DFT results

RPBE+D3 gives MgZnNBr (R3m) (under an applied pressure of 1.5 GPa) an effective mass of electrons of 0.16 m_e.

PET-OMat-S (machine-learned potential) gives ordered W0.5Mo0.5Co3 (P-6m2) an E_form of -0.08 eV per atom.

GFN1-xTB (tight binding) predicts that a sheet of TiMo3S6Se2 (+3% biaxial strain in its plane) (remark: doubtful: the gap is so narrow that the bands may be crossed or inverted) has a calculated band gap of 0.08 eV.

PET-OMAD-S (machine-learned potential) predicts that ordered Hf0.5Ti0.5N (R3m) has a polycrystalline shear modulus in the Voigt-Reuss-Hill approximation of 74.01 GPa, a modulus of elasticity (Hill average) of 197.1 GPa, a stiffness matrix element C11 of 309.8 GPa, a stiffness matrix element C12 of 144.9 GPa, a stiffness matrix element C13 of 131.0 GPa and a stiffness matrix element C33 of 319.7 GPa.

PBE+D3(BJ) predicts that LiInBr2I2 (P2/m) has an effective mass of electrons of 0.53 m_e.

PBE+U gives Bi3VNbO9 (bismuth vanadium niobium oxide) (P21) a largest on-site spin moment of 1.020 μ_B.

r2SCAN+D3(BJ) gives wurtzite AlN (P63mc) (-2.4% biaxial strain parallel to (10-10)) (remark: without LO-TO splitting) a maximum zone-center phonon frequency (no LO-TO splitting) of 776 cm⁻¹. In experiments on AlN (F-43m), the highest zone-centre phonon is 646 cm⁻¹ (film, infrared spectroscopic ellipsometry).

PBE+U predicts that Ba5Ni2V3O14 (barium nickel vanadium oxide) (P-3m1) has an E_form of -2.69 eV per atom.

r²SCAN predicts that alpha-Ti (P63/mmc) has a density of states within about 0.2 eV of the Fermi energy of 0.910 states/eV per atom, an isotropically averaged Drude plasma energy of 3.890 eV, an intraband plasma frequency ωp (E ∥ ab) of 3.837 eV, a Drude plasma energy ħω_p along the c axis of 3.993 eV, an orientationally averaged ρλ figure of merit of 12.14 10⁻¹⁶ Ω m² and an in-plane ρ0 × λ (⊥ c) of 13.11 10⁻¹⁶ Ω m². In experiments on it, the plasma energy is 2.52 eV (Drude fit by eye to infrared optical constants).

SevenNet-0 (machine-learned potential) gives Al3Sb2As (P3m1) a bulk modulus B of 53 GPa.

SevenNet-l3i5 (machine-learned potential) gives InGa3PAs3 (Pm) an E_form of -0.32 eV per atom.

r²SCAN gives 8H-SiC (+1.5% strain along the [11-20] axis, no transverse cell relaxation) an effective mass of electrons of 0.38 m_e. In experiments on unstrained SiC (phase not stated), the electron mass is 0.6 m_e.